Calculated properties

1. Ba2YInSe5 in Cmc21, orthorhombic: WC (remark: doubtful: it includes the strain energy of another functional's geometry) formation enthalpy -1.66 eV/atom
2. orthorhombic silicon diselenide, biaxial ε∥ = -1.5%, (001) plane: rev-vdW-DF2 calculated VBM–CBM gap 1.33 eV [lab value: unstrained SiSe2 (phase not stated): band gap = 2.4 eV]
3. CsInTi2O6 in I-42m, tetragonal, at 4 gigapascals: PBE calculated VBM–CBM gap 1.63 eV
4. In2AlGaN4 in P3m1, trigonal, uniaxial strain ∥ [11-20]: +1.6%, transverse dimensions constant: PBEsol calculated VBM–CBM gap 0.55 eV
5. Pb3SiS8 in R-3m, rhombohedral, biaxial ε∥ = -0.8%, (0001) plane: LDA volume per atom 23.0 Å^3/atom
6. B2 MgSc, uniaxial [110] strain of +2%: r2SCAN N(E) within ~0.2 eV of EF 1.084 states/eV per atom, mean Fermi speed 3.483 10⁵ m/s, E_strained − E_unstrained 2.094 meV atom⁻¹, σ_uniaxial (tensile > 0) 1.565 GPa
7. AlZrCN in P4/mmm, tetragonal: PET-OMAD-S (machine-learned potential) volume per atom 11.1 Å^3/atom
8. V3Se4 in C2/m, monoclinic, without spin polarization: vdW-DF-cx calculated VBM–CBM gap 0.00 eV
9. 4H-silicon carbide in P63mc, hexagonal, biaxial ε∥ = +1%, (11-20) plane: LDA volume per atom 10.4 Å^3/atom [lab value: unstrained SiC (27-layer polytype, R3m): volume = 10.34 Å³/atom (diffraction)]
10. CsGeI2Br in Pmmm, at 0.5 GPa: PET-OMAD-S (machine-learned potential) volume per atom 36.3 Å^3/atom
11. Ta3Al in Pm-3n, cubic: PBE N(E) within ~0.2 eV of EF 1.408 states/eV per atom
12. MgGeTe3 in Pm, monoclinic, biaxial ε∥ = +2.4%, (001) plane: rev-vdW-DF2 volume per atom 30.9 Å^3/atom
13. InScSTe2, atomically thin sheet, strained +2% along both in-plane axes: PBEsol (remark: doubtful) electron affinity χ 4.76 eV
14. GeTi3O8 in P312, trigonal, uniaxial [0001] strain of -4.5%: rigid-ion Morse (force field) (remark: without LO-TO splitting) top zone-centre optical mode 1053 cm^-1
15. MgCuP in Pnma, orthorhombic, shear strain of +5.4% between the [001] and [010] directions: PBE E_strained − E_unstrained 6.582 meV atom⁻¹, shearing stress 2.617 GPa
16. CuGaSi in P4/nmm, tetragonal, biaxial ε∥ = -4.5%, (001) plane: LDA (remark: doubtful) E_strained − E_unstrained 13.86 meV atom⁻¹